formula	symmetry	system	functional	volume [Å³/atom]	expt.
BeCd4Zn3Te8	No. 6	biaxially strained by +1% in the (100) plane	LDA	29.4	-
CuSnO2	P4mm	-	LDA	14.7	-
Hf3CN2	No. 164	-	PBEsol	11.6	-
VOsC2	No. 62	-	PBE	10.2	-
fluorite-type AuGa2	-	-	r2SCAN+D3(BJ)	18.7	volume = 18.57 Å³/atom (diffraction)
Ga4P3As	No. 115	biaxially strained by -2.4% in the (001) plane	PBEsol	20.6	-
pyrite-type ZnSe2	-	-	PBEsol	20.2	-
CoAg3	No. 25	uniaxially strained by -1.5% along [100]	PBEsol	15.1	-